DFT results

[DFT-r2SCAN] Y2NiZnSi2 (space group P-6m2), spin-orbit: if heavy: ρ(300 K) for 8 nm × 8 nm wire (r2SCAN, SOC-corrected where applicable) = 51.9 μΩ·cm
[phonons at Γ and the response to a field (r2SCAN+rVV10)] AlInSb₂ (space group P4̄m2): static permittivity entered in the AMSET transport calculation = 13.7, ħω_po = 24 meV
[DFT-r2SCAN] CrTiSi₄ (space group P2): density ρ = 4.58 g/cc, decomposition energy (negative if stable) = 71 meV atom⁻¹, cohesion energy = 4.81 eV per atom, density of states at the Fermi level = 0.33 per eV per atom
[DFT-r2SCAN] In₂Ge₂O₇ (space group C2/m), (312̄) face: E_surf = 1.18 J m-2
[r2SCAN+rVV10] Zr2CuSi4 (space group Cmcm), (131) surface: E_surf = 2.01 J m-2
[r2SCAN+rVV10] ZrHfS₂ (space group R3̄m): shear modulus = 58 GPa, Young's modulus = 155 GPa
[r2SCAN+rVV10] ZnCd₂MgTe₄ (space group I4̄): aa component of the lattice thermal conductivity tensor at 300 K (BTE with r2SCAN force constants) = 4.73 W/m-K, BTE-calculated b-direction phonon thermal conductivity κph at 300 K in r2SCAN = 4.73 W/m-K, lattice thermal conductivity κL in the c direction at 300 K from the phonon BTE with the r2SCAN functional = 4.38 W/m-K, thermal-conductivity-weighted median phonon mean free path at 300 K from r2SCAN BTE calculations = 202.8 nm, κL (avg., isotopically pure, 300 K, r2SCAN-BTE) = 4.68 W/m-K, four-phonon scattering rate of heat-carrying phonons normalized to their total rate at 300 K (Boltzmann equation, r2SCAN functional) = 22.0 %
[r2SCANh] Ta₂Ca₄O₉ (space group P3̄c1): magnetization M = 0.00 μB/atom
[derived from AMSET without the carriers' screening of phonons (r2SCAN's bands fitted to HSE06's, with spin-orbit coupling), and from the phonons' Boltzmann equation (r2SCAN+rVV10)] Mg3ZnTe4 (space group I-42m), temperature: 300: dimensionless figure of merit at 600 K, optimised over electron concentration, with the phonon thermal conductivity scaled from 300 K = 0.047
[r2SCAN+rVV10] Sc₂CaTe₄ (space group C2/m): density ρ = 4.87 g/cc, decomposition energy (negative if stable) = 10 meV atom⁻¹, cohesion energy = 4.52 eV per atom
[DFT-HSE06] Na2TeO3 (space group P21/c): theoretical direct gap Eg^dir = 4.60 eV, theoretical electronic band gap Eg with SOC included = 4.51 eV, density ρ = 4.18 g/cc, decomposition energy (negative if stable) = -61 meV atom⁻¹
[DFT-r2SCAN] ilmenite-type SnMgO₃ (space group R3̄): electronic contribution to the dielectric constant from r2SCAN = 3.57
[DFT-r2SCAN] Y2Sc2Ga2O (space group I4/mmm): theoretical band-gap energy = 0.00 eV
[DFT-r2SCAN] pyrochlore Hf₂La₂O₇ (space group Fd3̄m), (111) face (remark: may be polar): E_surf = 1.56 J m-2
[DFT-r2SCAN] PtGeSe (space group Pca2₁): bulk elastic modulus = 134 GPa
[r2SCAN+rVV10] Mg₅Te₄S (space group I4̄m2): enthalpy of formation = -1.13 eV per atom
[r2SCAN+rVV10] Al2TeSe (space group R3m): enthalpy of formation = -0.59 eV per atom
[DFT-r2SCAN] Ga₂Li₃ (space group R3̄m): volume = 14.9 A^3/atom [experimental value: volume 15.30 Å³/atom (diffraction)]
[DD-r2SCANH with spin-orbit coupling] Ba5Bi2O2 (space group Ima2): theoretical band-gap energy = 1.29 eV
[Meep, on r2SCAN+rVV10] Hg₂YTe (space group Cmcm): wire-grid extinction ratio (ER) at λ = 365 nm = 29.7 dB, 365 nm transmittance as a wire-grid polarizer = 66 %
[DFT-r2SCAN] BeMgTe₂ (space group I4̄2d): theoretical direct gap Eg^dir = 2.57 eV
[DFT-r2SCAN] HfSiSe (space group P4/nmm): enthalpy of formation = -1.10 eV per atom
[DFT-r2SCAN] MgSi₂₃ (space group Pm3̄n): enthalpy of formation = 0.12 eV per atom
[DFT-r2SCAN] Al₂GaTi (space group I4/mmm): enthalpy of formation = -0.44 eV per atom
[DFT-r2SCAN] SnMnTl₂Te₄ (space group I4̄2m): bulk elastic modulus = 23 GPa
[Meep, on r2SCAN with the gap of G0W0 from r2SCAN] TiV2O7 (space group Pa-3), gap: G0W0, wavelength: 248, period: 100, width: 30, height: 150: wire-grid extinction ratio (ER) at λ = 248 nm = 33.1 dB, 248 nm transmittance as a wire-grid polarizer = 45 %
[Boltzmann equation in the hybrid HSE06, with Zr's mass set to 43] ZrSr₄O₆ (space group R3̄c), temperature: 300, mass of: Zr, mass: 43.0: off-diagonal share of the phonon thermal conductivity at 300 K in an HSE06 BTE calculation with the mass of one atomic species changed = 21.08 %, four-phonon scattering fraction for heat-carrying phonons at 300 K (BTE, HSE06, one element's mass changed) = 12.5 %, 50% heat accumulation mean free path Λ50 at 300 K from the Boltzmann transport equation (HSE06, mass substitution on one element) = 7.0 nm, κ_lat(300 K) along the a axis from the BTE with HSE06 force constants and mass substitution on one element = 2.08 W/m-K, HSE06 phonon thermal conductivity in the b direction at 300 K from Boltzmann transport theory with one element's mass artificially altered = 2.08 W/m-K, lattice thermal conductivity along the c axis at 300 K (BTE, HSE06) with the atomic mass of one element altered = 3.66 W/m-K
[DFT-r2SCAN] CoCaC (space group P4₂/mmc): shear modulus = 52 GPa, Young's modulus = 131 GPa
[DFT-r2SCAN] α-ThSi2-type LaGe2 (space group I41/amd): enthalpy of formation = -0.75 eV per atom
[DFT-r2SCAN] PdMn₃S₆ (space group R3̄): thermal-conductivity-weighted median phonon mean free path at 300 K from r2SCAN BTE calculations = 13.9 nm, four-phonon scattering rate of heat-carrying phonons normalized to their total rate at 300 K (Boltzmann equation, r2SCAN functional) = 6.2 %
[DFT-r2SCAN] LuMn6AlGe5 (space group P-6m2): highest magnetic moment on any atom = 3.15 μ_B, spontaneous magnetization = 0.00 T, absolute value of the spin polarization at EF = 0.00 %, E(lowest non-FM order) − E(FM) = -12 meV per magnetic atom
[DFT-r2SCAN] NiTi₂Si₂ (space group C2/m): density ρ = 5.06 g/cc, decomposition energy (negative if stable) = 32 meV atom⁻¹, cohesion energy = 5.48 eV per atom, density of states at the Fermi level = 0.67 per eV per atom